NiCoFe$_{2}$B$_{4}$ (space group Pm); MACE-MPA-0 (machine-learned potential); formation enthalpy: -0.3 eV per atom
HfZr7N8 (space group I4/mmm), +2% uniaxial strain along [100]; PET-OMat-S (machine-learned potential); strain-induced change in total energy: 6.106 meV per atom; axial stress under uniaxial loading (tensile positive): 7.800 GPa
MgHfO$_{3}$ (magnesium hafnate) (space group C2/m); MACE-MPA-0 (machine-learned potential); K$_{0}$: 127 GPa
Sn$_{2}$Pd$_{2}$TiZr (space group P$\bar{4}$m2), pressure: 2 GPa; PET-MAD-S 1.6 (machine-learned potential); softest optical mode frequency at q = 0 (negative if unstable): 99.48 cm^-1
WMoO$_{5}$ (space group I4mm); WC; average volume per atom: 18 A^3/atom
SnGe$_{3}$ (space group P$\bar{4}$m2), +1% equibiaxial strain in (100); optB88-vdW; D(E) averaged from about 0.2 eV below to about 0.2 eV above E$_{F}$: 0.088 states/eV per atom; strain-induced change in total energy: 1.806 meV per atom; mean in-plane normal stress in the tension-positive convention: 1.034 GPa
cubic TaBiBa$_{2}$O$_{6}$, +2% axial strain in the [111] direction; PBEsol; average volume per atom: 16 A^3/atom
titanium(IV) oxide(B), -1.5% equibiaxial strain in (001); GFN1-xTB (tight binding); average volume per atom: 10 A^3/atom [measured: unstrained TiO2 (P42/mnm): volume = 10.41 Å³/atom (diffraction)]